According to GGA-PBE, AsGa5N2P2 [R3m, No. 160] has a lattice parameter a of 3.669 Å, a length of lattice vector c of 45.42 Å, a theoretical density of 4.829 g cm⁻³, a nearest-neighbor distance averaged over all atoms of 2.152 Å, a shortest Ga–X distance (X in the first shell) of 1.951 Å and a maximum distance from Ga to its first-shell neighbors of 2.466 Å. At the GGA-PBEsol level, Ti8CN3 [C222] (+3% biaxial strain in the (001) plane) shows a lattice parameter a of 6.018 Å, a b lattice parameter of 9.060 Å, a length of lattice vector c of 5.715 Å, a theoretical density of 4.658 g cm⁻³, a nearest-neighbor distance averaged over all atoms of 2.073 Å and a shortest C–X distance (X in the first shell) of 2.088 Å. At the GGA-PBEsol level, Hf2O6Ti [P-3m1, No. 164] shows a lattice parameter a of 3.528 Å, a length of lattice vector c of 8.496 Å, a theoretical density of 9.084 g cm⁻³ and a nearest-neighbor distance averaged over all atoms of 2.105 Å. At the GGA-PBE level, NbO5Ta [P2_1/m, No. 11] (+3% biaxial strain parallel to (001)) shows a lattice parameter a of 3.988 Å, a b lattice parameter of 7.986 Å, a length of lattice vector c of 6.752 Å, a theoretical density of 5.713 g cm⁻³, a nearest-neighbor distance averaged over all atoms of 1.964 Å and a shortest Nb–X distance (X in the first shell) of 1.879 Å. According to LDA, N7Sc5Y2 [R-3m, No. 166] (+2% biaxial strain parallel to (0001)) has a lattice parameter a of 3.281 Å, a length of lattice vector c of 54.61 Å, a theoretical density of 4.897 g cm⁻³, a nearest-neighbor distance averaged over all atoms of 2.285 Å, a shortest Y–X distance (X in the first shell) of 2.365 Å and a maximum distance from Y to its first-shell neighbors of 2.365 Å. According to GGA-PBEsol, CNa [I4_1/acd, No. 142] has a lattice parameter a of 6.718 Å, a length of lattice vector c of 12.50 Å, a theoretical density of 1.649 g cm⁻³ and a nearest-neighbor distance averaged over all atoms of 1.927 Å. Experiment gives it a = 6.756, c = 12.688 Å (tetragonal) and a density of 1.575 g/cm³ (tetragonal). At the GGA-PBEsol level, CuAu-ordered CuInS2 shows a lattice parameter a of 3.906 Å, a length of lattice vector c of 5.452 Å, a theoretical density of 4.842 g cm⁻³, a nearest-neighbor distance averaged over all atoms of 2.336 Å, a shortest Cu–X distance (X in the first shell) of 2.287 Å and a maximum distance from Cu to its first-shell neighbors of 2.287 Å. In the lab, it shows a = 3.932, c = 5.498 Å (single crystal, single-crystal X-ray diffraction). In the lab, CuInS2 (chalcopyrite, I-42d) shows a density of 4.71 g/cm³. At the GGA-PBE level, Ni3P4Ru3 [Pmm2, No. 25] (+0.8% strain applied along the [001] axis) shows a lattice parameter a of 3.276 Å, a b lattice parameter of 6.636 Å, a length of lattice vector c of 6.008 Å, a theoretical density of 7.669 g cm⁻³, a nearest-neighbor distance averaged over all atoms of 2.258 Å and a shortest P–X distance (X in the first shell) of 2.197 Å. According to PBE+D3(BJ), 1T-Te2Ti [P-3m1, No. 164] has a lattice parameter a of 3.695 Å, a length of lattice vector c of 6.374 Å, a theoretical density of 6.677 g cm⁻³, a nearest-neighbor distance averaged over all atoms of 2.748 Å, a shortest Te–X distance (X in the first shell) of 2.748 Å and a maximum distance from Te to its first-shell neighbors of 2.748 Å. In the lab, Te2Ti (P-3m1) shows a = 3.757 Å (CdI2 type) and a density of 6.24 g/cm³. According to GGA-PBE, Zr2Ti2Fe5Ni3 [P63/mmc] has a lattice parameter a of 4.873 Å and a length of lattice vector c of 15.72 Å. According to GGA-PBE, γ-O3W (-0.8% strain applied along the [100] axis) has a lattice parameter a of 7.671 Å, a b lattice parameter of 7.608 Å, a length of lattice vector c of 7.851 Å, a theoretical density of 6.722 g cm⁻³, a nearest-neighbor distance averaged over all atoms of 1.811 Å and a shortest O–X distance (X in the first shell) of 1.786 Å. When O3W (monoclinic, P21/c) is measured, a = 7.297, b = 7.528, c = 7.68 Å (powder, P21/n setting, XRD Rietveld refinement, on the paper's own axes). When unstrained O3W (monoclinic, P21/c) is measured, the density is 7.2 g/cm³. According to GGA-PBEsol, Al2LaO6Y [R32, No. 155] has a lattice parameter a of 5.309 Å, a length of lattice vector c of 12.85 Å, a theoretical density of 5.998 g cm⁻³, a nearest-neighbor distance averaged over all atoms of 1.983 Å, a shortest Y–X distance (X in the first shell) of 2.275 Å and a maximum distance from Y to its first-shell neighbors of 2.275 Å.